PET-MAD-S 1.6 (machine-learned potential) predicts that Cu₂SnS₃ in Cc, monoclinic (uniaxial [010] strain of -2.4%) has a V/N of 20 Å³/atom. When unstrained Cu2SnS3 (Cc) is measured, the volume is 20.11 Å³/atom (diffraction).
DFT (PBEsol) gives RbBa₄Sb₃O in I4/mcm, tetragonal a V/N of 36 Å³/atom.
DFT (PBE) predicts that CdS in P63mc (on the lattice of CdSe) has a modulus of rigidity (Hill average) of 18.00 GPa, a VRH Young's modulus of 44.25 GPa, a single-crystal elastic constant C11 of 53.03 GPa, a single-crystal elastic constant C12 of 17.16 GPa and a single-crystal elastic constant C13 of 12.14 GPa. Measurements on unstrained CdS (P63mc) find a shear modulus of 15 GPa, a Young's modulus of 41 GPa (polycrystal, 298 K), a C11 of 90.7 GPa and a C12 of 53.2 GPa. Measurements on unstrained CdS (wurtzite, P63mc) find a C13 of 45.67 GPa (single crystal, 300 K, adiabatic).
DFT (PBEsol) predicts that LiTlCl₃ in Fm-3m, cubic has a m_e* of 0.23 m₀.
DFT (PBEsol) predicts that Ga5AlAs6 in P31m has a m_e* of 0.05 m₀.
r2SCAN meta-GGA gives ZrTiN₂ in Cmmm, orthorhombic (ε_biax = +0.5% in the (010) plane) a distance from Ti to its farthest first-shell neighbor of 2.245 angstrom and an out-of-plane strain normal to (010) of -0.322 %.
PBE+D3(BJ) gives CuAu-ordered Ga₂PAs a V/N of 22 Å³/atom.
SevenNet-0 (machine-learned potential) gives TiVO₄ in C2/c, monoclinic a V/N of 11 Å³/atom.
PET-OMat-S (machine-learned potential) predicts that ZrO2 in P42/nmc (+3% shear strain between [001] and [100]) has a min. optical phonon freq. at Γ (imag. as negative) of 92.66 cm-1.
DFT (PBEsol) gives PbCdSnTe3 in Cm (+3% uniaxial strain along [100]) a distance from Sn to its farthest first-shell neighbor of 3.286 angstrom and an average strain perpendicular to the loading direction of -0.554 %.
DFT (PBE) predicts that Nb₃Mo₃PtAl in R3, rhombohedral (uniaxial [0001] strain of -1%) has a V/N of 16 Å³/atom.
PET-OMAD-S (machine-learned potential) predicts that Hf₂Ti₃N₅ in Immm, orthorhombic has a V/N of 10 Å³/atom.
r2SCAN meta-GGA gives In₃Al₂As₅ in R3m, rhombohedral a calculated smallest valence-to-conduction band gap at the same k-point of 0.721 eV.
DFT (PBEsol) predicts that AlB2-type TaB₂ in P6/mmm, hexagonal has a B_0 of 320 GPa. Measurements on it find a bulk modulus of 336.3 GPa (AlB2-type hexagonal, powder, equation of state from high-pressure X-ray diffraction).
r2SCAN meta-GGA gives ZrN in P6₃/mmc, hexagonal (uniaxial [0001] strain of -1%) (remark: without LO-TO splitting) a highest optical phonon frequency at Γ of 640 cm-1.
DFT (PBEsol) gives GeSi₃O₈ in Immm, orthorhombic a calculated smallest valence-to-conduction band gap at the same k-point of 3.355 eV.
DFT-LDA predicts that RuGe in P6₃/mmc, hexagonal (initial structure: wurtzite) has a structural energy difference relative to the P213 form of 588.3 meV atom⁻¹.
LAK gives MnFeAs₂O₆ in Cm, monoclinic a mean density of states in a window of roughly ±0.2 eV centred on E_F of 0.212 states/eV per atom, a spin polarisation of the electronic states near the Fermi level of -35.15 % and a maximum local spin moment of 4.115 Bohr magnetons.
PET-OMAD-S (machine-learned potential) gives HfV₂TaN₄ in P3m1, trigonal a single-crystal elastic constant C44 of 131.7 GPa, a Voigt-Reuss-Hill Poisson ratio ν_VRH of 0.275, a longitudinal acoustic velocity (polycrystalline average) of 6.709 km/s, a v_t (polycrystal) of 3.738 km/s and a Debye temperature from elastic wave velocities of 582.3 K.
DFT (PBEsol) predicts that In₂GaAl₂N₅ in R3m, rhombohedral has a unit cell dimension a of 3.277 angstrom, a c of 40.59 angstrom, a density of 5.587 g cm⁻³, a nearest-neighbor distance averaged over all atoms of 1.944 angstrom, a shortest Al–X distance (X in the first shell) of 1.863 angstrom and a distance from Al to its farthest first-shell neighbor of 1.972 angstrom.
DFT (PBE) predicts that VFeP2S6 in C2 has a calculated electronic band gap of 0.3 eV.
DFT (PBE) predicts that a two-dimensional crystal of SnGeS₂TeSe (in-plane uniaxial ε = +1%, ⊥ shortest lattice translation) has a unit cell dimension a of 3.647 angstrom, a cell length b of 13.11 angstrom, a nearest-neighbor distance averaged over all atoms of 2.578 angstrom, a distance between the outermost atomic planes of 3.946 angstrom, a shortest Te–X distance (X in the first shell) of 2.830 angstrom and a distance from Te to its farthest first-shell neighbor of 2.962 angstrom.
HSE06@PBE predicts that PbAs2O6 in P-31m (on the lattice of HgAs2O6) has a calculated electronic band gap of 2.9 eV.
DFT (PBE) predicts that InGaAs₂ in R-3m, rhombohedral (remark: doubtful) has a Fermi-surface average of v_F of 7.809 10⁵ m/s.